formula & space group & case & observed & theory & remark & result \\
\hline
Ta11W & Cmmm & - & - & PET-OMat-S (machine-learned potential) & - & bulk modulus B$_0$ 191 GPa \\
RbCa2Cl5 & Immm & neutral Cl vacancy (3-fold site), 32-atom cell, from the pure elements & - & r2SCAN+D4 & doubtful: it includes the strain energy of another functional's geometry & E$_{form}$ 5.0 eV \\
monoclinic Ag$_8$Al$_3$ & #12 & - & - & LDA & - & density of states within about 0.4 eV of the Fermi energy 0.268 states/eV per atom \\
orthorhombic Ti$_2$N$_2$O & #36 & - & - & N12-SX & - & computed band-gap energy 3.3 eV \\
tetragonal MgSc$_5$Zn$_4$ & #123 & Ti substitutional on Sc (site 3 of 3), sublattice concentration 1/20 & - & r2SCAN & - & lattice constant a 3.334 Å; unit-cell parameter c 17.35 Å; average nearest-neighbor distance at the 13-coordinate dopant site 3.094 Å; volume change per atom -0.931 % \\
stannite Cu2HgGeS4 & I-42m & Au substituting for Hg, 1 in 4 & undoped Cu2HgGeS4 (high-temperature orthorhombic, Pmn21): band gap = 1.6 eV & r2SCAN & - & computed largest energy gap near the Fermi level 0.363 eV; computed occupied-unoccupied gap 0.000 eV \\
tetragonal TaPt$_6$Al & #123 & neutral Al-site vacancy, 32-atom simulation cell & - & MS-PBEl & - & density of states within about 0.4 eV of the Fermi energy 0.422 states/eV per atom \\
rhombohedral Sr$_2$LaRh & #160 & - & - & PBEsol & - & density of states within about 0.2 eV of the Fermi energy 0.685 states/eV per atom; mean Fermi velocity ⟨v$_F$⟩ 2.315 10⁵ m/s; polycrystalline shear modulus in the Voigt-Reuss-Hill approximation 8.83 GPa; E$_{Hill}$ 23.24 GPa; elastic stiffness coefficient c$_{11}$ 42.05 GPa; elastic stiffness coefficient c$_{12}$ 14.67 GPa \\
cubic TaV$_2$Ru & #216 & - & - & PBEsol & without LO-TO splitting & highest-frequency Γ mode without LO–TO splitting 282 1/cm \\
hexagonal Ti$_2$In(11$\bar{2}$0) surface & #194 & film thickness 7.0 Å & - & r2SCAN & - & density of states within about 0.2 eV of the Fermi energy 1.495 states/eV per atom \\
hexagonal LiBaBi(11$\bar{2}$0) surface & #194 & film thickness 12.4 Å & - & PBEsol+D3(BJ) & - & electron affinity (EA) 3.0 eV \\
ScPdSi & P-6m2 & - & ScPdSi (orthorhombic TiNiSi type, Pnma): Debye temperature = 354 K (calorimetric, heat capacity) & PET-MAD-S 1.6 (machine-learned potential) & - & elastic stiffness coefficient c$_{44}$ 62.72 GPa; Poisson's ratio (Voigt–Reuss–Hill average) 0.285; polycrystalline longitudinal sound velocity 5.686 km s⁻¹; transverse elastic wave velocity in the polycrystal 3.117 km s⁻¹; Θ$_D$ (elastic) 405.8 K \\
tetragonal Rh$_2$Pt & #139 & neutral Rh-site vacancy, 27-atom simulation cell & - & LDA & - & density of states within about 0.4 eV of the Fermi energy 1.498 states/eV per atom \\
rhombohedral In$_4$Te$_2$SeS & #160 & Al substitutional on In (site 1 of 4), sublattice concentration 1/16 & - & rVV10 & - & energy of substitution -0.3 eV \\
tetragonal Ba$_4$SrZn$_5$(110) surface & #123 & film thickness 8.4 Å & - & PBEsol & - & surface energy γ 0.5 J/m2 \\
c-Zr3N4 & I-43d & Rh substituting for Zr, 8.33% Rh & undoped Zr3N4 (cubic (c-Zr3N4), I-43d): band gap = 1.6 eV & HSE06 & - & computed largest energy gap near the Fermi level 1.365 eV; computed occupied-unoccupied gap 0.000 eV \\